HISS predicts that trigonal barium disilicide has a volume of 25 A^3/atom. Experiment gives it a volume of 25.20 Å³/atom (diffraction).